| Formula | Space group | Case | Method | Cell volume per atom [A^3/atom] | measured |
|---|---|---|---|---|---|
| AlNiPtCo2Si | I2_12_12_1, No. 24 | - | r2SCAN meta-GGA | 13.3 | - |
| Ga2Ni4ZrLa | P-6m2, No. 187 | - | DFT-LDA | 15.3 | - |
| TiNH | F-43m, No. 216 | - | HSE06 hybrid DFT | 8.3 | - |
| Mg2Hg4Se5Te | P3m1 | - | r2SCAN meta-GGA | 29.5 | - |
| Ni2CuSc3 | P4/mmm, No. 123 | - | MACE-MPA-0 (machine-learned potential) | 16.4 | - |
| Al2SrO4 | Pnma, No. 62 | at 2.5 GPa | HSE06 hybrid DFT | 10.0 | Al2SrO4 (P21) at ambient pressure: volume 13.71 Å³/atom (diffraction) |
| BiLaNa2Se4 | P2/m, No. 10 | - | PET-OMat-S (machine-learned potential) | 28.3 | - |
| hcp Cd | P63/mmc | - | rSCAN | 21.8 | volume 21.59 Å³/atom (diffraction) |
| Ba2OTe | P4/nmm | - | DFT (PBEsol) | 30.9 | volume 31.49 Å³/atom (200 K, diffraction) |
| α-MgSO4 | - | at 5 GPa | DFT (PBEsol) | 10.4 | MgSO4 (Cmcm) at ambient pressure: volume 11.03 Å³/atom (300 K, diffraction) |
| Cd2MgSe3 | P3m1, No. 156 | - | PET-OMat-S+D3(BJ) (machine-learned potential) | 27.7 | - |
| InV2 | I4/mmm, No. 139 | -1.5% uniaxial strain along [001] | DFT (PBEsol) | 15.4 | - |